Simulation summary

Ba (elemental barium) (Fm-3m, #225) | MS2 | cell volume per atom: 65 A^3/atom [experimental value: Ba (Im-3m): volume = 62.50 Å³/atom (5 K, diffraction)]
L11 PtCu | r2SCAN | intrinsic resistivity at 300 K: 3 μΩ·cm
cristobalite-type boron arsenate | r2SCAN (remark: doubtful) | hole eff. mass (directional harmonic avg.): 2.115 m₀
WC-type niobium(III) nitride (P-6m2, #187), -1% uniaxial strain parallel to [11-20] | PBE | cell volume per atom: 11 A^3/atom [experimental value: unstrained NbN (P-6m2): volume = 10.44 Å³/atom (diffraction)]
MgZn2S3 (I-4m2, #119) | PBEsol | ΔHf: -1.0 eV/atom
Mg2Si (Fm-3m), +1% biaxial strain in the (110) plane | HSE06 | theoretical band gap: 0.5 eV [experimental value: unstrained Mg2Si (Fm-3m): band gap = 0.71 eV (polycrystal)]
matlockite-type SrFBr (P4/nmm, #129) | PET-OMAD-S (machine-learned potential) | cell volume per atom: 21 A^3/atom
KTcSe4 (I41/a, #88) | r2SCAN | theoretical minimum direct band gap: 0.285 eV